CaYFe₂O₅ (space group P4/mmm) was studied in r2SCAN, where its density equals 4.957 g cm⁻³, its mean nearest-neighbor separation equals 2.080 Å, its lattice constant a equals 3.849 Å, its unit cell dimension c equals 7.249 Å and its mean Ca-site bond distance (CN = 12) equals 2.850 Å.

Within CHGNet 0.3.0 (machine-learned potential), manganese selenate (MnSeO₄) (space group Cmcm) (biaxial ε_∥ = -0.75%, (001) plane) is found to have an average volume per atom of 13.8 Å3/atom. Experiment gives unstrained MnSeO4 (Pnma) a volume of 13.39 Å³/atom (diffraction).

hafnium silicate (HfSiO₄) (space group Cmmm) was studied in GW (G0W0@PBEsol), where its calculated energy gap equals 3.85 eV. Experimentally, HfSiO4 (amorphous) has a band gap of 6.0 eV.

Within OFR2, FeNi₇B₄ (space group Cmm2) is found to have a net spin moment of 0.18 Bohr magnetons per atom.